Al5N2P3 (R3m) | r2SCAN+SOC | volume 16 Å³ per atom
Cu2GaBiO6 (R3) | PBEsol | formation energy -1.0 eV per atom
monoclinic AlSn3C3N (Pm) | PBEsol (remark: doubtful) | static dielectric constant 13
KRbCa2AsSb (P4mm) | PBEsol | lowest optical phonon at the zone centre (negative if imaginary) 44.23 cm⁻¹ | mean electronic relative permittivity 6.143 | long-wavelength refractive index (mean over directions) 2.478
TiCu2Ga (F-43m) | PBEsol | formation energy -0.2 eV per atom
trigonal MoBr6 (P-31m), at 4.5 GPa | r2SCAN+D3(BJ) | volume 25 Å³ per atom
CuAu-ordered copper indium telluride | PET-OMAD-S (machine-learned potential) | elastic constant C44 25.38 GPa | Poisson's ratio (Hill average) 0.339 | longitudinal speed of sound in a polycrystal 3.443 km/s | transverse speed of sound in a polycrystal 1.698 km/s | elastic Debye temperature 183.2 K [expt.: CuInTe2 (I-42d): longitudinal speed of sound 3.516 km/s (polycrystal, 295 K, ultrasonic pulse-echo), transverse speed of sound 1.85 km/s (at room temperature, by ultrasonic pulse-echo, on a polycrystal); CuInTe2 (chalcopyrite, I-42d): Debye temperature 195 K (calorimetric, 0 K value, low-temperature specific heat); CuInTe2 (I-42d): Poisson's ratio 0.313]
MgCd3SeTe3 (Pmm2), -1% uniaxial strain along [010] | PET-MAD-S 1.6 (machine-learned potential) | volume 33 Å³ per atom
trigonal Ta4Nb5 (P-3m1) | TM | density of states within about 0.2 eV of the Fermi level 1.418 states/eV per atom
tetragonal Ti2AlSb3 (P-4m2) | HSE06 | calculated band gap 0.0 eV
AlSiS (R-3m) | LDA | formation energy -0.7 eV per atom
ScInGa2N4 (P2/m), +1% uniaxial strain along [001] | r²SCAN | energy relative to the unstrained cell 0.956 meV/atom | uniaxial stress, positive in tension 2.958 GPa
tetragonal BaRuGa3 (I4mm) | MACE-MPA-0 (machine-learned potential) | lowest optical phonon at the zone centre (negative if imaginary) 66.81 cm⁻¹
hexagonal WPd3 (P6_3/mmc) | PET-OMat-S (machine-learned potential) | elastic constant C44 62.99 GPa | Poisson's ratio (Hill average) 0.344 | longitudinal speed of sound in a polycrystal 4.879 km/s | transverse speed of sound in a polycrystal 2.381 km/s | elastic Debye temperature 321.6 K
ScPtZn2 (Fm-3m) | r²SCAN | volume 15 Å³ per atom
orthorhombic In2SeMoO8 (Cmmm) | LDA (remark: doubtful: it includes the strain energy of another functional's geometry) | formation energy -1.8 eV per atom
cubic gallium tantalate (F-43m) | PET-OMAD-S (machine-learned potential) (remark: without LO-TO splitting) | highest zone-center phonon frequency 1039 cm⁻¹
BaP2O6 (P-31m), on the lattice of RaP2O6 | DSH | calculated smallest direct gap 8.367 eV
Ti4MoWAl6 (C2/m), +1.6% uniaxial strain along [010] | PBEsol | calculated band gap 0.0 eV
In3SnGe2Sb3 (R3) | HSE06 | calculated band gap 0.0 eV
Pb2Sn2Se2TeS (Cm) | LDA | highest zone-centre vibration of the computed cell 173.8 cm⁻¹
cubic Sr2AuAs (Fm-3m), on the lattice of Ca2AuAs | MACE-MPA-0 (machine-learned potential) (remark: without LO-TO splitting) | highest zone-center phonon frequency 151 cm⁻¹
trigonal SrInSnH (P3m1) | MACE-MPA-0 (machine-learned potential) | volume 24 Å³ per atom
tetragonal CaRhGa3 (I4mm) | LDA | formation energy -0.6 eV per atom